First-principles data

formula  space group  system  theory  result  experiment
alpha-germanium(II) selenide  Pnma  two-dimensional crystal, layer count 1  HSE06@PBE  ionization energy 4.75 eV  GeSe (orthorhombic (GeS-type, Pnma)): ionisation energy = 5.47 eV (photoemission)
Cd$_{3}$Zn$_{2}$S$_{3}$Se$_{2}$(11-20) surface  R3m  8.1 Å thick film  SCAN  electron affinity 4.00 eV  -